Computed values

Q: What does HSE03 give for RuNiGeSi (P21)?
A: The calculated electronic gap between occupied and empty levels is 0.035 eV.

Task: estimate the PBE result for As substituting for Sn (site 2 of 2) in SnGe4 (Cm) (1 in 6) (remark: doubtful: it includes the strain energy of another functional's geometry).
Answer: substitution energy 0.18 eV

Q: What does PBEsol give for a (0 0 1)-oriented surface of TiNbN2 (I41/amd) (thickness t = 10.7 Å)?
A: The E_surf is 1.40 J/m^2.

Q: What does PBE+D4 give for a (1 0 0)-oriented surface of InBi (P4/nmm) (thickness t = 12.2 Å)?
A: The WF is 4.04 eV.

Task: estimate the PBE result for a (11-20)-oriented surface of SrAuBi (P63/mmc) (thickness t = 9.8 Å).
Answer: electron affinity (EA) 3.50 eV

Task: estimate the PBE result for a (0 1 0)-oriented surface of GaAl5P2As4 (Cm) (thickness t = 18.0 Å).
Answer: E_surf 0.80 J/m^2

Task: estimate the PBEsol result for the Zr_Hf defect in ordered Hf0.5Ti0.5Ge (Amm2) (doped with 12.5% zirconium).
Answer: DOS near E_F (about ±0.4 eV) 0.514 states/eV per atom

Q: What does r2SCAN+D3(BJ)-ATM give for the Nb_Zr defect in BaSrZr2O6 (I-42m) (1 in every 8 substituted)?
A: The substitution energy is 2.99 eV.

Q: What does LDA give for the Te_S defect (next to 3 Pt) in SnPtS2Se2 (P3m1) (1 in every 8 substituted) (remark: doubtful: it includes the strain energy of another functional's geometry)?
A: The substitution energy is 0.27 eV.

Q: What does CHGNet 0.3.0 (machine-learned potential) give for Mo2TaNbO8 (Cmm2) (remark: doubtful: it relaxed to a cell whose proportions differ from the given one's by over 8%)?
A: The bulk modulus B is 169 GPa.

Task: estimate the PBEsol result for a neutral In-on-Al antisite in InGa2AlO6 (R3) (40-atom cell, from the pure elements).
Answer: ΔE_f 4.27 eV

Q: What does r²SCAN give for a (11-20)-oriented surface of B2PSb (P3m1) (thickness t = 6.9 Å) (remark: doubtful: it includes the strain energy of another functional's geometry)?
A: The E_surf is 0.89 J/m^2.

Q: What does PBEsol give for the N_O defect (next to 1 Al and 2 Nb) in AlNbO4 (Pbcn) (1 in every 32 substituted)?
A: The substitution energy is 5.05 eV.

Q: What does SevenNet-0+D3(BJ) (machine-learned potential) give for YScN2 (P4/mmm)?
A: The E_form is -1.93 eV/atom.

Task: estimate the PBE result for the Hg_Ga defect in Cr3Ga (Pm-3n) (doped with 12.5% mercury).
Answer: DOS near E_F (about ±0.4 eV) 0.715 states/eV per atom

Task: estimate the MACE-MPA-0 (machine-learned potential) result for Li2ScTa (Pmm2).
Answer: bulk modulus B 49 GPa

Task: estimate the r²SCAN result for a (11-20)-oriented surface of wurtzite SiC (hydrogen-terminated film, 7.7 Å thick).
Answer: z_max − z_min of the non-H nuclei in the slab 6.112 angstrom and minimum interatomic distance excluding H atoms 1.865 angstrom

Task: estimate the PBE result for Sb substituting for Ge in BeGeAs2 (R3m) (1 in 7).
Answer: a-axis length 3.894 angstrom, unit-cell parameter c 19.05 angstrom, average of the 4 shortest interatomic distances from the doping site 2.672 angstrom and relative variation of the volume per atom 2.141 %

Task: estimate the HSE06 result for a (1 1 0)-oriented surface of ordered Sc0.5In0.5N (P4/mmm) (thickness t = 9.1 Å).
Answer: ionization potential (IP) 4.26 eV

Task: estimate the PET-OMat-S (machine-learned potential) result for a (1 1 0)-oriented surface of Cs2PdPt2Se4 (Fmmm) (thickness t = 11.4 Å).
Answer: E_surf 0.62 J/m^2

Q: What does PBEsol give for the Te_As defect in B6As (R-3m) (1 in every 4 substituted)?
A: The calculated widest DOS gap near the Fermi level E_F is 2.095 eV and the calculated electronic gap between occupied and empty levels is 0.000 eV.
Experiment gives undoped B6As (R-3m) a band gap of 3.37 eV (294 K, photoluminescence).

Task: estimate the LDA result for an isolated sheet of BN (P-6m2) (4 layers thick) (remark: doubtful: it includes the strain energy of another functional's geometry).
Answer: cleaving energy 0.16 J/m^2

Q: What does PBE give for Heusler Co2MnSi (Fm-3m)?
A: The magnetic moment is 1.25 Bohr magnetons per atom.
Measurements on it find a saturation moment per atom of 1.242 μB (L2_1 Heusler, 5 K, SQUID magnetometry).

Q: What does PBEsol give for a (1 0 0)-oriented surface of HfSnS4 (P21) (thickness t = 18.6 Å)?
A: The electron affinity (EA) is 5.84 eV.